Computed values

Formula  Symmetry  System  Functional  Result  observed
orthorhombic BaGeO3  -  -  HSE06  average volume per atom 17 A^3/atom  -
K3Ac2Ta3O12  R-3  -  HSE06  theoretical electronic band gap 4.5 eV  -
β-Cu2HgI4  I-42m  -  HSE06  theoretical electronic band gap 1.8 eV  Cu2HgI4 (I-42m): band gap 1.96 eV (film, optical measurement)
TiCoH4  Cmcm  -  r2SCAN  average volume per atom 6 A^3/atom  -
KB3O5  P-421m  -  r²SCAN+rVV10  theoretical electronic band gap 6.0 eV  -
Zr3Cr4Ge4  I4/mmm  -  PBEsol  E_form -0.4 eV/atom  -
SmCoO3  Pnma  -  PBE  average volume per atom 11 A^3/atom  volume 10.59 Å³/atom (diffraction)
BeNb2O4  P2  -  the learned potential PET-MAD, at its own relaxed structure and not DFT's  average atomic volume at the MLIP-relaxed geometry 10.12 A^3/atom; MLIP formation energy of the MLIP-relaxed structure -2.501 eV/atom; energy relative to competing phases after MLIP-only relaxation 179 meV atom⁻¹  -
PdPt2Cl6  C2/m  -  r²SCAN+rVV10  density 5.87 g/cm³; formation energy with respect to competing phases 34 meV atom⁻¹; cohesive energy 3.34 eV/atom  -
Na2PtS2  Immm  -  r2SCAN  density 5.09 g/cm³; formation energy with respect to competing phases 17 meV atom⁻¹; cohesive energy 3.76 eV/atom  -
Cs2PdBr3Cl  Amm2  temperature: 300  Boltzmann equation in PET-MAD, on a structure that the potential relaxed and DFT didn't  proportion of lattice thermal conductivity due to interband phonon tunnelling at 300 K (Boltzmann transport, machine-learned interatomic potential) 18 %; MLIP-BTE ratio of four-phonon to total scattering for heat-conducting modes at T = 300 K 14 %; cutoff MFP giving half of the total lattice thermal conductivity at 300 K by the BTE with a machine-learned force field 8.2 nm; κ_lat (a axis, 300 K, MLIP-BTE) 0.43 W/m-K; bb component of the lattice thermal conductivity tensor at 300 K (BTE with MLIP force constants) 0.34 W/m-K; c-axis lattice thermal conductivity at 300 K from the Boltzmann transport equation with a machine-learned potential 0.38 W/m-K  -
BaHfCl6  F-43m  -  HSE06  theoretical electronic band gap 5.0 eV  -